DFT results

Compound & Symmetry & Case & experimental value & Method & Result \\
\hline
Ta3C2S2 & P-3m1 & - & - & DFT (r2SCAN) & elastic shear modulus 51 GPa; modulus of elasticity in tension 125 GPa \\
orthorhombic barium cuprate & #63 & - & - & r2SCAN+U & D$_{calc}$ 5.86 g cm⁻³; ΔE vs. competing phases -25 meV atom⁻¹ \\
FeTi3TaO10 & Imma & - & - & hybrid DFT (HSE06) & total magnetic moment per atom 0.0 μB/atom \\
cubic cesium lithium molybdate & - & (210) surface & - & r2SCAN+rVV10 & surface energy 0.5 J/m² \\
orthorhombic Li$_4$BeO$_3$ & #66 & - & - & DFT (r2SCAN) & volume 8 Å³ per atom \\
3R-copper(I) thiocyanate & - & - & CuSCN (phase not stated): density = 2.85 g/cm³ (288 to 298 K); CuSCN (rhombohedral beta-CuSCN, R3m): smallest direct gap = 3.84 eV (film, UV-vis absorption) & hybrid DFT (HSE06) & calculated minimum direct energy gap 3.67 eV; D$_{calc}$ 2.81 g cm⁻³; ΔE vs. competing phases 257 meV atom⁻¹ \\
monoclinic Hg$_3$Te$_2$Se & #5 & - & - & r2SCANh & volume 31 Å³ per atom \\
hexagonal Hf$_9$Ti$_{11}$Si$_{12}$ & #189 & - & - & DFT (r2SCAN) & maximum on-site magnetic moment 0.22 μB; saturation magnetization 0.00 T; absolute value of the spin polarization at E$_F$ 3 % \\